Calculated properties

Compound	Space group	System	Theory	Remark	Result	expt.
trigonal Al₃CuCo	P3m1	-	SevenNet-0 (machine-learned potential)	-	elastic modulus C44 37.58 GPa; Hill-averaged Poisson ratio 0.349; speed of sound (longitudinal, polycrystalline) 6.062 km/s; polycrystalline transverse sound velocity 2.921 km/s; Θ_D (elastic) 404.1 K	-
rhombohedral HgCdSeTe	R3m	-	PET-OMAD-S (machine-learned potential)	-	elastic modulus C44 9.53 GPa; Hill-averaged Poisson ratio 0.377; speed of sound (longitudinal, polycrystalline) 2.979 km/s; polycrystalline transverse sound velocity 1.322 km/s; Θ_D (elastic) 140.9 K	-
tetragonal Al₂AgTi	P4/mmm	-	EAM (force field)	doubtful: it relaxed to a cell whose proportions differ from the given one's by over 8%	elastic modulus C44 27.77 GPa; Hill-averaged Poisson ratio 0.378; speed of sound (longitudinal, polycrystalline) 4.735 km/s; polycrystalline transverse sound velocity 2.099 km/s; Θ_D (elastic) 272.9 K	-
magnesium metagermanate ilmenite	-	-	PBEsol	-	elastic modulus C44 85.62 GPa; Hill-averaged Poisson ratio 0.264; speed of sound (longitudinal, polycrystalline) 7.947 km/s; polycrystalline transverse sound velocity 4.502 km/s; Θ_D (elastic) 697.0 K	longitudinal speed of sound = 7.97 km/s (ilmenite structure, polycrystal), transverse speed of sound = 4.21 km/s (ilmenite structure, polycrystal)
tetragonal Al₂CuRu	P4/mmm	-	PET-OMat-S (machine-learned potential)	-	elastic modulus C44 99.36 GPa; Hill-averaged Poisson ratio 0.263; speed of sound (longitudinal, polycrystalline) 6.309 km/s; polycrystalline transverse sound velocity 3.576 km/s; Θ_D (elastic) 498.2 K	-
tetragonal HfTi₂ZrN₄	P4mm	-	MACE-MPA-0 (machine-learned potential)	-	elastic modulus C44 105.3 GPa; Hill-averaged Poisson ratio 0.284; speed of sound (longitudinal, polycrystalline) 7.377 km/s; polycrystalline transverse sound velocity 4.054 km/s; Θ_D (elastic) 606.2 K	-
cubic InRhLi₂	F4̄3m	-	PBEsol	-	elastic modulus C44 49.90 GPa; Hill-averaged Poisson ratio 0.345; speed of sound (longitudinal, polycrystalline) 4.268 km/s; polycrystalline transverse sound velocity 2.075 km/s; Θ_D (elastic) 280.8 K	-
tetragonal Au₂Lu	I4/mmm	-	CHGNet 0.3.0 (machine-learned potential)	-	elastic modulus C44 12.49 GPa; Hill-averaged Poisson ratio 0.419; speed of sound (longitudinal, polycrystalline) 2.854 km/s; polycrystalline transverse sound velocity 1.066 km/s; Θ_D (elastic) 131.5 K	-
zinc blende ZnO	-	pressure: 15 GPa	PBEsol	-	elastic modulus C44 45.06 GPa; Hill-averaged Poisson ratio 0.445	ZnO (P63mc) at ambient pressure: Poisson's ratio = 0.36 (polycrystal, 298 K)
cubic HgMg₃Se₄	P4̄3m	-	PBEsol	-	elastic modulus C44 21.56 GPa; Hill-averaged Poisson ratio 0.363; speed of sound (longitudinal, polycrystalline) 3.861 km/s; polycrystalline transverse sound velocity 1.792 km/s; Θ_D (elastic) 200.8 K	-
half-Heusler PtMgSb	-	-	PBEsol	-	elastic modulus C44 42.12 GPa; Hill-averaged Poisson ratio 0.331; speed of sound (longitudinal, polycrystalline) 4.087 km/s; polycrystalline transverse sound velocity 2.055 km/s; Θ_D (elastic) 250.3 K	-
ScSe	P63/mmc	-	PET-OMAD-S (machine-learned potential)	-	elastic modulus C44 74.12 GPa; Hill-averaged Poisson ratio 0.287; speed of sound (longitudinal, polycrystalline) 5.144 km/s; polycrystalline transverse sound velocity 2.809 km/s; Θ_D (elastic) 344.1 K	-
alpha-elemental chromium	-	-	PBEsol	-	elastic modulus C44 103.9 GPa; Hill-averaged Poisson ratio 0.298; speed of sound (longitudinal, polycrystalline) 7.718 km/s; polycrystalline transverse sound velocity 4.142 km/s; Θ_D (elastic) 616.9 K	C44 = 100.8 GPa (single crystal, 300 K), Poisson's ratio = 0.21 (293 K), longitudinal speed of sound = 6.65 km/s (isotropic), transverse speed of sound = 4005 m/s (293 K), Debye temperature = 610 K
tetragonal AlCuRhTi	P4mm	-	MACE-MPA-0 (machine-learned potential)	-	elastic modulus C44 79.82 GPa; Hill-averaged Poisson ratio 0.366; speed of sound (longitudinal, polycrystalline) 5.463 km/s; polycrystalline transverse sound velocity 2.513 km/s; Θ_D (elastic) 349.4 K	-
trigonal AlIn₂As₃	P3̄m1	-	PET-OMAD-S (machine-learned potential)	-	elastic modulus C44 41.17 GPa; Hill-averaged Poisson ratio 0.319; speed of sound (longitudinal, polycrystalline) 4.107 km/s; polycrystalline transverse sound velocity 2.116 km/s; Θ_D (elastic) 255.4 K	-
tetragonal MgNaSb	P4/nmm	-	PET-OMAD-S (machine-learned potential)	-	elastic modulus C44 12.35 GPa; Hill-averaged Poisson ratio 0.262; speed of sound (longitudinal, polycrystalline) 3.697 km/s; polycrystalline transverse sound velocity 2.101 km/s; Θ_D (elastic) 231.9 K	-
half-Heusler NiTiSi	-	-	LDA	-	elastic modulus C44 113.6 GPa; Hill-averaged Poisson ratio 0.258; speed of sound (longitudinal, polycrystalline) 7.680 km/s; polycrystalline transverse sound velocity 4.385 km/s; Θ_D (elastic) 607.4 K	-
rhombohedral SnPbSeTe	R3m	-	PBEsol	-	elastic modulus C44 48.46 GPa; Hill-averaged Poisson ratio 0.253; speed of sound (longitudinal, polycrystalline) 3.466 km/s; polycrystalline transverse sound velocity 1.994 km/s; Θ_D (elastic) 212.9 K	SnPbSeTe (alloy, Fm-3m): Debye temperature = 180 K (from elastic constants, from measured sound speeds)
tetragonal Pb₂SnS₂Se	I4/mmm	-	PBEsol	-	elastic modulus C44 16.80 GPa; Hill-averaged Poisson ratio 0.276; speed of sound (longitudinal, polycrystalline) 3.688 km/s; polycrystalline transverse sound velocity 2.051 km/s; Θ_D (elastic) 230.3 K	-
rhombohedral AlBAs₂	R3m	-	PET-OMAD-S (machine-learned potential)	-	elastic modulus C44 45.23 GPa; Hill-averaged Poisson ratio 0.257; hardness (Vickers, empirical estimate) 7.471 GPa; speed of sound (longitudinal, polycrystalline) 5.941 km/s; polycrystalline transverse sound velocity 3.396 km/s; Θ_D (elastic) 427.4 K	-
tetragonal Co₂RhTa	P4/mmm	-	MACE-MPA-0 (machine-learned potential)	-	elastic modulus C44 165.8 GPa; Hill-averaged Poisson ratio 0.286; speed of sound (longitudinal, polycrystalline) 5.910 km/s; polycrystalline transverse sound velocity 3.235 km/s; Θ_D (elastic) 455.2 K	-
TiMoN	I41md	-	PET-OMat-S (machine-learned potential)	-	elastic modulus C44 72.76 GPa; Hill-averaged Poisson ratio 0.336; speed of sound (longitudinal, polycrystalline) 6.578 km/s; polycrystalline transverse sound velocity 3.272 km/s; Θ_D (elastic) 472.6 K	-
hexagonal WSiC₂	P6₃mc	-	PET-OMAD-S (machine-learned potential)	-	elastic modulus C44 48.33 GPa; Hill-averaged Poisson ratio 0.346; speed of sound (longitudinal, polycrystalline) 6.207 km/s; polycrystalline transverse sound velocity 3.011 km/s; Θ_D (elastic) 446.2 K	-
NbRuRhAl	P4mm	-	PET-OMat-S (machine-learned potential)	-	elastic modulus C44 89.92 GPa; Hill-averaged Poisson ratio 0.343; speed of sound (longitudinal, polycrystalline) 5.781 km/s; polycrystalline transverse sound velocity 2.829 km/s; Θ_D (elastic) 384.6 K	-